Ba2PbTeO6 in I4/m
functional: HSE06
atomic volume: 16.2 Å³ per atom

Tl2BaSnS4 in Cc
functional: r2SCAN+rVV10
atomic volume: 28.1 Å³ per atom

CsMn4AsTe3 in C2/m
functional: r2SCAN+rVV10
atomic volume: 33.0 Å³ per atom

Bi4(Te2O10)(IO3)2Cl2 in Cc
functional: r2SCAN
atomic volume: 16.6 Å³ per atom
lab value: volume 16.33 Å³/atom (293 K, diffraction)

Y4Pd3 in I-43d
functional: r2SCAN
atomic volume: 24.1 Å³ per atom

MnCo2H3 in Immm
functional: r2SCAN
atomic volume: 6.8 Å³ per atom

Rb2FePd2Se4 in Fmmm
functional: r2SCAN+rVV10
atomic volume: 26.1 Å³ per atom

Y2TlN in P63/mmc
functional: r2SCAN
atomic volume: 21.2 Å³ per atom